Calculated properties

[SCAN+rVV10] rhombohedral LaSrNO (space group #160): mean atomic volume = 18 A^3/atom
[LDA] orthorhombic Be4Ra2AsP3 (space group #38): mean atomic volume = 18 A^3/atom
[MACE-MPA-0 (machine-learned potential)] Co4HfNbSi4 (space group Cmmm): mean atomic volume = 13 A^3/atom
[SevenNet-l3i5 (machine-learned potential)] La2AgGa3 (space group Cm): mean atomic volume = 24 A^3/atom
[PBEsol] delafossite AlAgO2 (space group #166), uniaxially strained by -2.25% along [1-100]: mean atomic volume = 11 A^3/atom; vs experimental value: unstrained AlAgO2 (P63/mmc): volume = 11.09 Å³/atom (diffraction)
[PET-OMat-S (machine-learned potential)] orthorhombic Pb2Cs2I3Cl2Br (space group #38): mean atomic volume = 44 A^3/atom
[PBEsol] cubic WV3 (space group #225): mean atomic volume = 14 A^3/atom
[PET-OMAD-S (machine-learned potential)] monoclinic ZnCd3Se3Te (space group #8), pressurized to 3 GPa: mean atomic volume = 27 A^3/atom
[HSE06+D3(BJ)] 3R-NbSe2: mean atomic volume = 20 A^3/atom; vs experimental value: volume = 21.62 Å³/atom (diffraction)
[r2SCAN] PdPbF6 (space group R-3), +1% biaxial strain in the (0001) plane (remark: doubtful: two programs disagree under PBEsol): mean atomic volume = 16 A^3/atom
[rVV10] monoclinic ZrHfSe2Te2 (space group #10): mean atomic volume = 29 A^3/atom
[HSE06] monoclinic Al3Ga2O8 (space group #12), biaxial ε_∥ = +1%, (010) plane: mean atomic volume = 10 A^3/atom
[PBEsol] tetragonal Ga5PAs4 (space group #82): mean atomic volume = 22 A^3/atom
[AM05] monoclinic HgCd2MgSeTe3 (space group #8): mean atomic volume = 33 A^3/atom
[PET-OMat-S (machine-learned potential)] monoclinic HgAg2SiSe3Te (space group #8): mean atomic volume = 28 A^3/atom
[SOGGA] monoclinic GaSc3N4 (space group #12): mean atomic volume = 11 A^3/atom
[vdW-DF-C09] tetragonal Ru2LaBaGe2 (space group #99): mean atomic volume = 23 A^3/atom
[PBEsol] tetragonal Cr2AgScO8 (space group #119): mean atomic volume = 12 A^3/atom
[PET-OMat-S (machine-learned potential)] B4PAsSb2 (space group Pmm2): mean atomic volume = 15 A^3/atom
[WC] tetragonal HgLi2Br4 (space group #121), pressurized to 0.5 GPa: mean atomic volume = 26 A^3/atom
[r2SCAN] Ge (space group I4/mmm): mean atomic volume = 19 A^3/atom; vs experimental value: Ge (Fd-3m): volume = 22.64 Å³/atom (298 K, diffraction)
[r2SCAN] tetragonal NbTi3CN3 (space group #123): mean atomic volume = 10 A^3/atom
[r2SCAN+D4] rhombohedral Al3In2As3P2 (space group #160): mean atomic volume = 24 A^3/atom
[PBEsol] tetragonal GaFrO2 (space group #122), biaxial ε_∥ = -1.2%, (001) plane: mean atomic volume = 18 A^3/atom